DFT results

Ba4Cu2Au (space group P1, No. 1), P1 ordering
functional: r2SCAN+D4
remark: doubtful: it includes the strain energy of another functional's geometry
energy relative to the C2/m order: -3.805 meV/atom

ZnGaF5 (space group Immm, No. 71), ε_[100] = -1.5%, uniaxial
functional: GGA-PBEsol
mean electron effective mass: 0.42 m_e

Hf2CoNiSi2Ge2 (space group P1, No. 1), P1 atomic arrangement with 50% mixed pairs
functional: optPBE-vdW
remark: doubtful: it includes the strain energy of another functional's geometry
energy relative to the Pm order with 75% unlike pairs: 2.119 meV/atom

LiY2Cu2 (space group P4/mbm, No. 127)
functional: AM05
remark: doubtful
density of states within about 0.2 eV of the Fermi level: 0.869 states/eV per atom

C6H5AsO3 (space group P21/m), at 1 GPa
functional: r2SCAN+D3(BJ)
calculated smallest direct gap: 2.450 eV

Li2Nb2SeS5 (space group Cm, No. 8)
functional: HSE
calculated smallest direct gap: 0.297 eV

COSe (space group R3m, No. 160), +4.5% (10-10) biaxial strain, out-of-plane dimension fixed
functional: HSE06+BSE
binding energy of the lowest direct exciton: 3.931 eV
energy of the lowest bright exciton: 3.838 eV

ordered Cd0.6Zn0.4Te (space group Cm, No. 8), under biaxial strain of -1.6% in the (100) plane
functional: r²SCAN
lattice constant a: 15.01 Å
lattice constant b: 4.423 Å
lattice constant c: 10.87 Å
density: 5.769 g/cm³
mean distance to the nearest neighbour: 2.691 Å
shortest distance from Zn to its first shell of neighbours: 2.627 Å

Nb3Ru6AlNi2 (space group Immm, No. 71), lattice parameters set to Nb3Ru6Ti2Al values
functional: r2SCAN+rVV10
density of states within about 0.4 eV of the Fermi level: 1.114 states/eV per atom

SrMgZn2Ga2 (space group P-3m1, No. 164)
functional: OFR2
density of states within about 0.2 eV of the Fermi level: 0.368 states/eV per atom

Gd2Pt5Si2 (space group P4/mmm, No. 123)
functional: HSE
calculated band gap: 0.00 eV

InAl3As3P (space group Amm2)
functional: GGA-PBEsol
formation energy: -0.38 eV/atom

NbMoSeTe3 (space group P-6m2)
functional: r2SCAN+rVV10
density of states within about 0.4 eV of the Fermi level: 0.519 states/eV per atom

Sc4MoIr3 (space group I4/mmm, No. 139)
functional: MS1
remark: doubtful
spin polarisation near the Fermi level: -43.44 %
largest spin moment on one atom: 1.185 μB

Rb2CdZnF6 (space group Fm-3m, No. 225)
functional: GGA-PBEsol
remark: without LO-TO splitting
highest zone-center phonon frequency: 496 cm-1

Sc3RuIr2Al3 (space group P-62m, No. 189), uniaxial [0001] strain of -3.6%, laterally clamped
functional: GGA-PBEsol
density of states within about 0.2 eV of the Fermi level: 0.771 states/eV per atom
energy relative to the unstrained cell: 12.71 meV/atom
uniaxial stress, positive in tension: -7.200 GPa

LaBi (space group P4/mmm), at 3 GPa
functional: HSE
remark: doubtful
mean Fermi velocity: 2.584 10⁵ m/s

GdLiS2 (space group R-3m, No. 166)
functional: HSE
net magnetic moment: 1.75 μB/atom

Na2TaVS4 (space group P-6, No. 174)
functional: r²SCAN
formation energy: -1.31 eV/atom

ordered Y2Se0.5Te2.5 (space group C2/m, No. 12), under biaxial strain of -1.2% in the (010) plane
functional: GGA-PBEsol
calculated band gap: 0.00 eV

Na2HgMnCl6 (space group R3, No. 146), spins antiparallel between neighbouring (10-11) planes
functional: GGA-PBEsol
net magnetic moment: 0.00 μB/atom

Ti5Cd2 (space group C2/m, No. 12)
functional: r²SCAN
density of states within about 0.2 eV of the Fermi level: 1.244 states/eV per atom

MgY2Zn2Cd2 (space group P-1), P-1 order with 43% unlike pairs
functional: r2SCAN+SOC
remark: doubtful: it includes the strain energy of another functional's geometry
energy relative to the C2/m order: 18.40 meV/atom

niobium diselenide (NbSe2) (space group P4_2/mnm, No. 136)
functional: PET-OMAD-S (machine-learned potential)
volume: 22.5 Å³/atom
lab value: NbSe2 (P-6m2): volume 22.24 Å³/atom (diffraction)

Hf2C3 (space group Cmcm, No. 63)
functional: PET-OMat-S (machine-learned potential)
volume: 11.8 Å³/atom

Ca3GeO5 (space group P-43m, No. 215)
functional: MACE-MPA-0 (machine-learned potential)
remark: without LO-TO splitting
highest zone-center phonon frequency: 718 cm-1

NiIr7 (space group I4/mmm, No. 139), lattice parameters set to NiCu7 values
functional: r²SCAN
density of states within about 0.2 eV of the Fermi level: 0.837 states/eV per atom
shear modulus (Hill average): 386.9 GPa
Young's modulus (Hill average): 1012 GPa
elastic constant C11: 1230 GPa
elastic constant C12: 702.2 GPa
elastic constant C13: 704.8 GPa

wurtzite-kesterite Ag2ZnSiS4, ε_[001] = +1%, uniaxial
functional: GGA-PBEsol
volume: 20.2 Å³/atom

Sc5MnPd4 (space group P4/mmm)
functional: LDA (VWN)
density of states within about 0.2 eV of the Fermi level: 0.912 states/eV per atom
spin polarisation near the Fermi level: -18.78 %
largest spin moment on one atom: 2.811 μB

MgTiPt6 (space group P4/mmm, No. 123)
functional: vdW-DF-cx
remark: doubtful: it includes the strain energy of another functional's geometry
formation energy: -0.78 eV/atom

CoPt6Ni5 (space group Immm, No. 71)
functional: PET-OMat-S (machine-learned potential)
lowest optical phonon at the zone centre (negative if imaginary): 82.69 cm⁻¹

TaSi3C4 (space group Amm2)
functional: HSE
remark: doubtful: it includes the strain energy of another functional's geometry
formation energy: 0.03 eV/atom